Calculated properties

At the DFT (PBEsol) level, MoMn (Cmmm) (+1% uniaxial strain along [100]) shows an atomic volume of 13.2 Å^3/atom. According to r2SCAN meta-GGA, monoclinic Au<sub>5</sub>Cu<sub>3</sub>Sn<sub>8</sub> (C2/m, #12) (+1.5% isotropic strain within the (001) plane) has an atomic volume of 21.6 Å^3/atom. At the DFT (PBE) level, trigonal SnPb<sub>5</sub>Si<sub>2</sub> (P3m1, #156) (under an applied pressure of 1.5 GPa) shows an atomic volume of 34.8 Å^3/atom. According to DFT (PBE), monoclinic TiSnS<sub>2</sub>Se<sub>2</sub> (Cm, #8) (uniaxial strain ∥ [100]: -2.4%) has an atomic volume of 24.0 Å^3/atom. According to rev-vdW-DF2, orthorhombic HgPNI<sub>2</sub> (Amm2, #38) (under an applied pressure of 4 GPa) has an atomic volume of 25.7 Å^3/atom. According to rev-vdW-DF2, orthorhombic SnGeTe<sub>4</sub> (Cmc2<sub>1</sub>, #36) has an atomic volume of 31.0 Å^3/atom. According to DFT (PBEsol), tetragonal SrCaTi<sub>2</sub>O<sub>6</sub> (P4/mmm, #123) has an atomic volume of 11.6 Å^3/atom. According to DFT (PBEsol), ideal beta-cristobalite silicon(IV) oxide (under an applied pressure of 4.5 GPa) has an atomic volume of 16.6 Å^3/atom. In experiments on SiO2 (Fd-3m) at ambient pressure, the volume is 15.04 Å³/atom (diffraction). At the r2SCAN meta-GGA level, Cd3TeS2 (Cmc21) (+2.4% uniaxial strain along [100]) shows an atomic volume of 28.5 Å^3/atom. At the WC level, GeTi3O8 (Immm) shows an atomic volume of 10.3 Å^3/atom. According to rSCAN, fcc copper (under an applied pressure of 7.5 GPa) has an atomic volume of 11.1 Å^3/atom. As measured, Cu (Fm-3m) at ambient pressure has a volume of 11.58 Å³/atom (diffraction). At the DFT (PBEsol) level, L12 TaCo<sub>3</sub> (Pm-3m, #221) (+3% isotropic strain within the (111) plane) shows an atomic volume of 12.0 Å^3/atom. As measured, unstrained TaCo3 (Pm-3m) has a volume of 12.36 Å³/atom (diffraction).